| crystal | symmetry | case | experimental value | method | remark | result |
|---|---|---|---|---|---|---|
| Pb₄SnS₂Te₃ | C2/m, No. 12 | -0.5% biaxial strain parallel to (001) | - | PET-OMat-S (machine-learned potential) | - | energy relative to the unstrained structure 0.427 meV per atom; mean in-plane stress σ_∥ (positive = tensile) -0.418 GPa |
| Bi₃TiAl₂O₉ | P4/mmm, No. 123 | - | - | vdW-DF-C09 | - | volume 11 Å³/atom |
| rock-salt TaC | Fm-3m | - | volume 11.04 Å³/atom (diffraction) | SCAN | - | volume 11 Å³/atom |
| W3MoO12 | P4/mmm | at 9 GPa | - | HSE06@PBE | - | calculated band gap E_g 1.9 eV |
| Ba₂ZrPbO₆ | P4/mmm, No. 123 | - | - | LDA | - | a-axis length 5.930 angstrom; lattice parameter c 4.214 angstrom; theoretical density 7.499 g/cm³; average nearest-neighbour interatomic distance 2.253 angstrom |
| Cd₃Hg₃SeTe₅ | Cm, No. 8 | - | - | PBEsol | - | a-axis length 23.62 angstrom; length of lattice vector b 4.571 angstrom; lattice parameter c 7.882 angstrom; theoretical density 6.848 g/cm³; average nearest-neighbour interatomic distance 2.760 angstrom; lattice angle β of the conventional cell 109.3 deg |
| LaCrO₃ | Pnma, No. 62 | opposite spins on successive (010) layers | - | r2SCAN+rVV10 | - | magnetization M 0.0 μB/atom |
| GeZrCSn | P3m1, No. 156 | - | - | r2SCAN | - | D(E) averaged from about 0.2 eV below to about 0.2 eV above E_F 0.542 states/eV per atom |
| InScS₃ | - | two-dimensional structure | - | LDA | doubtful | valence band maximum below the vacuum level 6.8 eV |
| BaSn₃O₄ | Cm, No. 8 | - | - | rev-vdW-DF2 | - | a-axis length 5.255 angstrom; length of lattice vector b 4.852 angstrom; lattice parameter c 11.60 angstrom; theoretical density 6.261 g/cm³; average nearest-neighbour interatomic distance 2.186 angstrom; lattice angle β of the conventional cell 90.97 deg |
| GaAlO₃ | Cm, No. 8 | uniaxial strain ∥ [010]: +2% | GaAlO3 (alloy, R-3c): band gap 6.45 eV (film, XPS energy-loss onset) | HSE06@PBE | - | calculated direct band gap 4.713 eV |
| hexagonal La₂O₂S | - | uniaxial strain ∥ [0001]: -2.4% | - | HSE06@PBE | - | calculated direct band gap 5.002 eV |
| ordered In₀.₇₅Al₀.₂₅As | Cc, No. 9 | - | - | LAK | - | calculated band gap E_g 1.1 eV |
| GeSi2O6 | C222 | +3.6% biaxial strain in the (100) plane | - | HSE06@PBE | - | calculated direct band gap 6.251 eV |
| Au2InAl3 | Fmm2 | - | - | MACE-MPA-0 (machine-learned potential) | - | Hill shear modulus 16.65 GPa; VRH Young's modulus 46.87 GPa |
| ordered Sc₀.₅In₀.₅N | C2/m, No. 12 | +1.5% biaxial strain parallel to (001) | - | PBEsol | - | energy relative to the unstrained structure 5.341 meV per atom; mean in-plane stress σ_∥ (positive = tensile) 4.798 GPa |
| Ga₃ScO₆ | R3, No. 146 | - | - | PBEsol | - | harmonic mean of the directional hole effective masses 2.164 mₑ |
| ordered Si₀.₅Ge₀.₅O₂ | Cmmm, No. 65 | uniaxial strain ∥ [001]: +3% | - | PBE | - | static k value 13 |
| Hf₂N₂O | P2₁/m, No. 11 | - | - | MACE-MPA-0 (machine-learned potential) | - | E − E(C2/c) 28.37 meV per atom |
| ordered In₀.₂Ga₀.₈N | Imm2, No. 44 | - | - | PBE | - | theoretical density 6.139 g/cm³; average nearest-neighbour interatomic distance 1.985 angstrom; a-axis length 3.278 angstrom; length of lattice vector b 16.47 angstrom; lattice parameter c 4.647 angstrom; mean distance between the nitrogen site and the 4 closest atoms 2.015 angstrom |
| SnGe₂O₆ | C222, No. 21 | - | - | LDA | - | a-axis length 5.448 angstrom; length of lattice vector b 9.703 angstrom; lattice parameter c 6.103 angstrom; theoretical density 3.705 g/cm³; average nearest-neighbour interatomic distance 1.747 angstrom |
| AuYTe₂ | R3m, No. 160 | - | - | r2SCAN | - | mean carrier speed at the Fermi energy 1.984 10⁵ m/s |
| GeVCSn | P3m1, No. 156 | - | - | PBEsol | - | D(E) averaged from about 0.2 eV below to about 0.2 eV above E_F 0.623 states/eV per atom; DOS spin polarization near E_F 23.86 %; largest local spin magnetic moment μ_spin 2.179 μ_B |
| CdHgZn3Te5 | Cm | +3% uniaxial strain along [001] | - | HSE06@PBE | - | calculated band gap E_g 1.3 eV |